{"compound": "monoclinic ZrWSe₂Te₂", "space_group": "P2/m, no. 10", "method": "r²SCAN+SOC", "remark": "doubtful: it includes the strain energy of another functional's geometry", "formation energy [eV per atom]": -0.59}
{"compound": "cubic NiAl", "space_group": "P2₁3, no. 198", "method": "LDA", "remark": "doubtful: it includes the strain energy of another functional's geometry", "formation energy [eV per atom]": -0.65, "experiment": "NiAl (cubic, Pm-3m): formation enthalpy -118.4 kJ/mol (298 K)"}
{"compound": "hexagonal Hf₉Mo₄Fe", "space_group": "P6₃/mmc, no. 194", "method": "PBE", "formation energy [eV per atom]": -0.14}
{"compound": "2H epsilon-GaSe", "method": "LDA", "formation energy [eV per atom]": -0.57, "experiment": "formation enthalpy -159 kJ/mol (298 K)"}